## WAlO₄ (C2/m), +1% biaxial strain in the (001) plane
DFT-PBEsol results
volume: 10.0 Å³/atom
observed: unstrained WAlO4 (C2/m): volume 9.78 Å³/atom (diffraction)